Calculated properties

When a neutral oxygen vacancy in a sheet of tungsten difluoride dioxide (20-atom cell, chemical potentials of the pure elements) is calculated with PBEsol, the formation energy is 4.26 eV.

We ran r2SCAN on AlInGa2Sb4 in P-42m and found that its harmonic mean of the directional hole effective masses is 0.088 m₀ and its energy relative to the composition-weighted average of Al₃InSb₄ and InGa₃Sb₄ in their P4̄3m forms is 1.993 meV/atom.

We ran PBE on a (1 1 0)-oriented Mn₂NiAg surface in No. 123 (6.1 Å thick film) (remark: doubtful) and found that its D(E) averaged from about 0.2 eV below to about 0.2 eV above E_F is 0.563 states/eV per atom and its spin polarisation near the Fermi level is -28.22 %.

When bcc cobalt is calculated with r2SCAN, the C44 is 156.3 GPa, the largest on-site spin moment is 1.970 Bohr magnetons, the ν (Hill average) is 0.283, the longitudinal wave velocity of the polycrystalline aggregate is 6.216 km s⁻¹, the transverse sound velocity v_t of the polycrystalline aggregate is 3.417 km s⁻¹ and the Θ_D (elastic) is 510.7 K. Experimentally, Co (Im-3m) has an ordered moment of 1.7 μB (film, for Co). Experimentally, Co (P63/mmc) has a Poisson's ratio of 0.31 (polycrystal, 295 K), a longitudinal speed of sound of 5.73 km/s (298 K), a transverse speed of sound of 3000 m/s, or 3 km/s and a Debye temperature of 443 K (calorimetric).